Simulation summary

We ran MACE-MPA-0 (machine-learned potential) on ScPtNiSi2 (I4mm, tetragonal) and found that its atomic volume is 15.2 Å^3/atom.
When Y2PdInGe4 (P4/mmm, tetragonal) (in the Y2PdInSn4 lattice) is calculated with LAK, the density of states N(E) averaged over approximately EF ± 0.2 eV is 0.495 states/eV per atom.
We ran GGA-PBE on zinc sulfate (F-43m, cubic) (at 3 gigapascals) and found that its lattice constant a is 7.761 angstrom, its theoretical density is 2.294 g/cc, its mean nearest-neighbor separation is 1.537 angstrom, its distance from oxygen to the closest atom in its first coordination shell is 1.466 angstrom, its maximum first-shell O–neighbour separation r_max is 1.466 angstrom and its relative change in volume ΔV/V0 is -3.705 %. As measured, ZnSO4 (orthorhombic, Pnma) at ambient pressure has a density of 3.8 g/cm³ (298 K).
We ran PET-OMat-S+D3(BJ) (machine-learned potential) on beta-molybdenum disilicide and found that its atomic volume is 13.1 Å^3/atom. As measured, MoSi2 (I4/mmm) has a volume of 13.42 Å³/atom (diffraction).
When In3AlP2As2 (Cm, monoclinic) ((100) in-plane biaxial strain of +3%) is calculated with GGA-PBEsol, the lattice constant a is 13.53 angstrom, the unit-cell parameter b is 4.271 angstrom, the c-axis lattice parameter is 7.413 angstrom, the theoretical density is 4.601 g/cc, the mean nearest-neighbor separation is 2.518 angstrom and the distance from indium to the closest atom in its first coordination shell is 2.562 angstrom.
We ran WC on silica (Ima2, orthorhombic) ((001) in-plane biaxial strain of +0.8%) (remark: doubtful) and found that its direction-averaged hole mass mh (harmonic mean) is 4.293 m_0.
We ran PBE+D3(BJ) on cinnabar-type mercury selenide (P3221, trigonal) ((0001) in-plane biaxial strain of +2.25%) and found that its atomic volume is 26.5 Å^3/atom. When unstrained HgSe (F-43m) is measured, the volume is 28.07 Å³/atom (diffraction).
We ran MEAM (force field) on MnCoNi6 (Pmm2) (+4.5% uniaxial strain along [001], other dimensions held) and found that its strain energy is 19.52 meV per atom and its longitudinal stress in uniaxial tension (+) or compression (−) is 11.69 GPa.
When tetragonal perovskite lead titanate ((001) in-plane biaxial strain of -2%) is calculated with GGA-PBE, the strain energy is 6.025 meV per atom and the mean in-plane stress σ∥ (positive = tensile) is -3.464 GPa.
We ran GGA-PBEsol on PtCuAl4 (Cmmm) and found that its lattice constant a is 5.714 angstrom, its unit-cell parameter b is 8.389 angstrom, its c-axis lattice parameter is 4.194 angstrom, its theoretical density is 6.055 g/cc and its mean nearest-neighbor separation is 2.525 angstrom.
We ran GGA-PBE on Ba6Mg14NiCu8 (Fm-3m, cubic) and found that its computed E_CBM − E_VBM over the mesh k-points only (may exceed the true Eg, taken as 0 if below 0.1 eV) is 0.00 eV.
When Na2Zn2O3 (P43212, tetragonal) ((100) in-plane biaxial strain of +2%) is calculated with LDA, the direction-averaged hole mass mh (harmonic mean) is 0.774 m_0.
We ran PET-OMat-S (machine-learned potential) on Al8As7Bi (Pmm2, orthorhombic) and found that its lowest zone-centre optic mode frequency (negative when imaginary) is 43.24 1/cm.
We ran GGA-PBE on NbPt2SeTe5 (P3m1) and found that its density of states N(E) averaged over approximately EF ± 0.2 eV is 0.540 states/eV per atom.
We ran GGA-PBEsol on Pb2HfZrO6 (P4/mmm, tetragonal) and found that its computed Eg^dir is 2.370 eV.
When MgZn (P-6m2, hexagonal) is calculated with GGA-PBE, the density of states N(E) averaged over approximately EF ± 0.2 eV is 0.291 states/eV per atom and the average vF is 10.98 10⁵ m/s.